DFT (PBE) run on Y10FeCd3 in P63/mmc finished: heat of formation = -0.20 eV/atom
DFT (r2SCAN) run on Co3Y4Zn in Pmm2, no. 25, +1% biaxial strain in the (010) plane (remark: doubtful: it relaxed to a cell whose proportions differ from the given one's by over 8%) finished: volume per atom = 21.9 Å^3/atom
SevenNet-0 (machine-learned potential) run on CaCd2P2 in P-3m1, no. 164 finished: volume per atom = 22.9 Å^3/atom; vs experiment: volume = 22.28 Å³/atom (diffraction)
DFT (PBEsol) run on Ti4N3 in R-3m finished: heat of formation = -1.76 eV/atom
DFT (r2SCAN) run on Al6CoCu2Ir in P3m1, no. 156 finished: heat of formation = -0.52 eV/atom
DFT (r2SCAN) run on ZrMoSn2S8 in C2/m, -1.2% uniaxial strain along [100] finished: unit cell dimension a = 12.47 Å, b lattice parameter = 7.450 Å, c-axis length = 7.130 Å, crystal density = 4.074 g/cm³, average nearest-neighbor distance = 2.488 Å, d_min(Mo–first shell) = 2.417 Å
DFT (r2SCAN) run on Al5CoIr4 in P4/mmm, no. 123 (remark: doubtful: it includes the strain energy of another functional's geometry) finished: heat of formation = -0.98 eV/atom
N12-SX run on Ag2CuPTe4 in I-4, no. 82 finished: calculated minimum vertical band gap = 0.522 eV
r2SCANh run on ordered AgAl0.5Ga0.5Te2 in Pc, no. 7 finished: calculated VBM–CBM gap = 1.56 eV
LAK run on In2NbO8V in P2, no. 3 finished: volume per atom = 12.0 Å^3/atom
DFT (PBEsol) run on Mn3Ni4Pt4 in Immm, no. 71, -1.5% biaxial strain in the (001) plane (remark: not the ground state) finished: longest Mn–X distance (X = first-shell neighbor) = 2.830 Å, lattice strain perpendicular to the (001) planes = 1.222 %
DFT (r2SCAN) run on CuGeNi6 in P-6m2, no. 187, +1% uniaxial strain along [1-100] finished: net magnetization = 0.30 μ_B/atom
DFT (r2SCAN) run on AgAu3Pd4V4 in C2, no. 5, +0.5% biaxial strain in the (001) plane (remark: doubtful) finished: strain energy per atom = 0.269 meV/atom, average in-plane stress (tensile positive) = 0.598 GPa
DFT (r2SCAN) run on ordered ScHf0.5Zr1.5Zn3 in I4mm, no. 107, -2% biaxial strain in the (001) plane finished: volume per atom = 18.0 Å^3/atom
hybrid DFT (HSE06) run on Hf6NO in R-3, at 1.5 GPa finished: calculated VBM–CBM gap = 0.00 eV
DFT (r2SCAN) run on F6NiTa in Fm-3m, no. 225 finished: crystal density = 4.569 g/cm³, average nearest-neighbor distance = 1.961 Å, unit cell dimension a = 8.011 Å, Ni-site bond length averaged over the 6 nearest neighbours = 2.059 Å